HSE06 hybrid DFT run on ZnIn2Se4 in No. 111 finished: volume = 27.6 Å³/atom [measured: ZnIn2Se4 (I-4): volume = 26.60 Å³/atom (diffraction)]
DFT (PBEsol) run on RhIn3 in No. 62 finished: density of states within about 0.4 eV of the Fermi level = 0.416 states/eV per atom
r2SCAN meta-GGA run on Ti4Pd4Zn (001) surface in No. 139, 5.7 Å film finished: mean distance to the nearest neighbour = 2.677 Å, distance between the film's outermost nuclei = 3.699 Å, shortest distance between two atoms = 2.646 Å
DFT (PBEsol) run on Mo4MnB2Si in No. 69, substitutional Re impurity at the Mo site, 1 in 16 (remark: not the ground state) finished: lattice constant a = 8.293 Å, lattice constant b = 8.288 Å, lattice constant c = 11.01 Å, mean distance from the doped site to its 3 nearest neighbours = 2.261 Å, change in volume per atom = -0.293 %
r2SCAN meta-GGA run on In3Au2Sb5 in No. 12 finished: lattice constant a = 14.02 Å, lattice constant b = 4.151 Å, lattice constant c = 10.38 Å, density = 8.556 g/cm³, mean distance to the nearest neighbour = 2.878 Å, β of the conventional cell = 120.0 °
r²SCAN+D4 run on B4CO4 (110) surface in No. 82, 4.0 Å film finished: surface energy = 0.65 J/m2
DFT-LDA run on Na2PbMnBr6 in R3 finished: largest spin moment on one atom = 4.761 μB
DFT (PBEsol) run on Y2PtTe in R-3m, (11-20) surface, 4.1 Å film finished: density of states within about 0.2 eV of the Fermi level = 0.571 states/eV per atom
DFT (PBEsol) run on YFeGe in No. 139, substitutional Pb impurity at the Ge site, 1 in 10 finished: lattice constant a = 4.040 Å, lattice constant c = 13.36 Å, mean distance from the doped site to its 4 nearest neighbours = 2.655 Å, change in volume per atom = 2.076 %
mBEEF run on TiMo3, film, in (010) orientation,, about 9 Å thick ({110} on the underlying cubic axes) finished: density of states within about 0.2 eV of the Fermi level = 0.950 states/eV per atom
DFT (PBEsol) run on BaScAuTe3 (110) surface in No. 63, 12.5 Å film (remark: doubtful: the cells may differ in a second way, such as a distortion that only some of them made, so their differences needn't come from the stated change) finished: electron affinity = 3.98 eV
HSE06 hybrid DFT run on MgMnSi in No. 129, neutral missing Mg atom, 24-atom cell finished: density of states within about 0.4 eV of the Fermi level = 0.334 states/eV per atom, spin polarisation near the Fermi level = 13.97 %, net spin moment of the cell = 25.41 μB, largest spin moment on one atom = 3.323 μB
DFT (PBEsol) run on Co5Pd (110) surface in No. 123, 7.2 Å film finished: mean distance to the nearest neighbour = 2.377 Å, distance between the film's outermost nuclei = 5.816 Å, shortest distance between two atoms = 2.324 Å
HSE06 hybrid DFT run on Cs2PdBi2 in Cmcm, (010) surface, 15.1 Å film finished: mean distance to the nearest neighbour = 3.130 Å, distance between the film's outermost nuclei = 13.51 Å, shortest distance between two atoms = 2.761 Å
r2SCAN meta-GGA run on CoPt3Ni3 (11-20) surface in No. 160, 6.6 Å film finished: density of states within about 0.2 eV of the Fermi level = 0.966 states/eV per atom, spin polarisation near the Fermi level = -53.49 %, largest spin moment on one atom = 2.173 μB
DFT (PBEsol) run on Sr2Pd2Ga, film, in (100) orientation,, about 10 Å thick (on the ordered crystal's own axes), with Ca for the outermost Sr finished: density of states within about 0.2 eV of the Fermi level = 0.528 states/eV per atom